Simulation summary

- GeSc$_2$Se$_2$Te$_2$ [Imm2]: DFT (PBE) longest Te bond length in the first coordination shell 3.201 Å
- zinc-blende aluminum antimonide, (001)-plane biaxial strain: -3.6%: DFT (r2SCAN) lowest optical-branch frequency at the BZ center (negative for an imaginary mode) 325.7 cm-1
- InZrBaSi$_2$ [Cmmm]: PET-OMat-S (machine-learned potential) (remark: without LO-TO splitting) highest Γ-point phonon frequency 422 cm-1
- TiHfGe$_2$Si$_2$ [F222], (001)-plane biaxial strain: +2.4%: DFT (PBE) density of electronic states g(E) within roughly 0.2 eV on either side of the Fermi level 0.362 states/eV per atom, strain-induced change in total energy 12.42 meV per atom, average in-plane normal stress (+ tensile, − compressive) 5.045 GPa
- MoSSe, isolated sheet, -1% in-plane biaxial strain: PBE+SOC (remark: doubtful) E$_{vac}$ − E$_{VBM}$ 5.12 eV
- FeCoPt [Imm2]: EAM (force field) bulk modulus 194 GPa
- HfSrC$_3$N$_6$ [R3]: PET-OMAD-S (machine-learned potential) V/N 15.9 Å³ per atom
- In$_2$YN$_3$ [P$\bar{3}$m1], lattice fixed to that of YSc$_2$N$_3$: PET-MAD-S 1.6 (machine-learned potential) elastic modulus C$_{44}$ 104.0 GPa, Poisson's ratio ν$_H$ in the Hill approximation 0.284, longitudinal sound velocity v$_l$ (polycrystalline) 6.997 km/s, shear sound speed (polycrystalline) 3.842 km/s, Debye temperature Θ$_D$ from the average sound velocity 551.0 K
- SrAsFeSnO6 [R3]: DFT (PBE) theoretical band gap 0.78 eV
- manganese silicon nitride (MnSiN$_2$) [Pna2$_1$], (001)-plane biaxial strain: +3.6%: DFT (PBEsol) cell parameter a 5.347 Å, lattice constant b 6.561 Å, lattice parameter c 4.941 Å, density ρ 4.255 g/cc, average nearest-neighbor distance ⟨d$_{NN}$⟩ 1.839 Å, minimum first-shell coordination distance d$_{min}$ of Mn 2.076 Å; vs lab value: MnSiN2 (orthorhombic wurtzite-derived (beta-NaFeO2 type), Pna21): a = 5.266, b = 6.519, c = 5.073 Å (295 K, Pna21 setting, synchrotron powder XRD, on the paper's own axes); unstrained MnSiN2 (β-NaFeO2 type, Pna21): density = 4.22 g/cm³ (directly measured, not X-ray)
- Al$_3$GaIn$_2$P$_6$ [P$\bar{4}$m2], -3% equibiaxial strain in (110), other strain components zero: DFT (PBE) (remark: doubtful) effective mass of electrons 0.34 m0
- Mo$_3$WS$_6$Se$_2$ [Pm], ε_[010] = -0.5%, uniaxial: DFT-LDA theoretical band gap 0.82 eV
- Pb$_2$SSe [Pmm2]: DFT (PBEsol) heat of formation -0.53 eV/atom
- Ta2NbW3 [Cmmm], -1% biaxial strain in the (001) plane: DFT (r2SCAN) density of electronic states g(E) within roughly 0.2 eV on either side of the Fermi level 0.733 states/eV per atom, strain-induced change in total energy 3.024 meV per atom, average in-plane normal stress (+ tensile, − compressive) -2.816 GPa
- CuPt [P3m1]: DFT (r2SCAN) heat of formation -0.13 eV/atom
- Ta2O5 [Cmmm], +1.6% uniaxial strain along [100]: DFT (PBE) (remark: doubtful) effective mass of electrons 0.42 m0
- Al$_4$TeSe$_2$S [P3m1]: PBE+D3(BJ) V/N 25.1 Å³ per atom
- Zr2GeSiO8 [I-4]: DFT-LDA (remark: doubtful: it includes the strain energy of another functional's geometry) heat of formation -3.24 eV/atom
- InScGa$_2$N$_4$ [R3m]: DFT (PBE) V/N 11.1 Å³ per atom
- MgB$_2$H$_8$, isolated sheet: DFT-LDA lowest optical-branch frequency at the BZ center (negative for an imaginary mode) -447.7 cm-1
- CoRh [P4/mmm]: SevenNet-l3i5 (machine-learned potential) V/N 12.5 Å³ per atom
- WSTe [R3m]: PBE+D3(BJ) V/N 20.3 Å³ per atom
- In3PAs2 [I-4m2], -1.5% biaxial strain in the (001) plane: GFN1-xTB (tight binding) (remark: without LO-TO splitting) highest Γ-point phonon frequency 340 cm-1
- NbWCo4 [F-43m], -1.5% uniaxial strain along [001]: DFT (PBEsol) density ρ 11.98 g/cc, average nearest-neighbor distance ⟨d$_{NN}$⟩ 2.440 Å, minimum first-shell coordination distance d$_{min}$ of Co 2.311 Å, longest Co bond length in the first coordination shell 2.344 Å, mean ε$_{trans}$ 0.484 %
- delafossite YCuO2 [R-3m], +1% uniaxial strain along [0001], other dimensions held: DFT (PBE) (remark: without LO-TO splitting) highest Γ-point phonon frequency 636 cm-1
- PdPtGe$_2$ [P2$_1$/m], ε_[010] = +3%, uniaxial: DFT (PBEsol) density of electronic states g(E) within roughly 0.2 eV on either side of the Fermi level 0.261 states/eV per atom, strain-induced change in total energy 4.092 meV per atom, uniaxial stress σ (positive in tension) 2.792 GPa
- AuCuSn2 [R3]: DFT (r2SCAN) density of electronic states g(E) within roughly 0.4 eV on either side of the Fermi level 0.330 states/eV per atom
- Nb$_2$Ti$_3$C$_2$N$_3$ [Imm2]: DFT-LDA density of electronic states g(E) within roughly 0.2 eV on either side of the Fermi level 0.412 states/eV per atom
- GaScN$_2$ [P4/mmm], ε_[110] = +1.6%, uniaxial: optB88-vdW V/N 10.8 Å³ per atom
- CdCa$_2$GeO$_5$ [Pmm2]: MACE-MPA-0 (machine-learned potential) (remark: without LO-TO splitting) highest Γ-point phonon frequency 740 cm-1
- lead fluoride (PbF$_2$) [Fm$\bar{3}$m], (111)-plane biaxial strain: +3%: BLYP lowest optical-branch frequency at the BZ center (negative for an imaginary mode) 60.01 cm-1, mean high-frequency relative permittivity 3.140, static refractive index n(0) averaged over directions 1.772, birefringence (n$_e$ − n$_o$) 0.010; vs lab value: unstrained PbF2 (cubic, Fm-3m): refractive index = 1.73 (at 2000 nm); unstrained PbF2 (fluorite, Fm-3m): electronic permittivity = 2.9 (approximate value)
- Al$_7$NiPt$_2$Ru$_4$ [P4mm], ε_[110] = -2.4%, uniaxial: DFT (r2SCAN) mean ε$_{trans}$ 0.640 %